First-principles data

We ran DFT (PBEsol) on AgBC4N4 (P-43m) (-0.8% biaxial strain in the (001) plane) and found that its V/N is 18 Å3/atom.

We ran MS0 on ScRhInAl4 (P4/mmm, No. 123) and found that its V/N is 18 Å3/atom.

Experimentally, unstrained NiS2 (Pa-3) has a volume of 15.32 Å³/atom (295 K, diffraction). When NiS2 (P63mc, No. 186) (uniaxial strain ∥ [11-20]: -2.4%) is calculated with r2SCAN+D3(BJ), the V/N is 16 Å3/atom.

When HfCoSi (Pnma, No. 62) (-1.2% (001) biaxial strain) is calculated with PET-OMat-S (machine-learned potential), the V/N is 14 Å3/atom.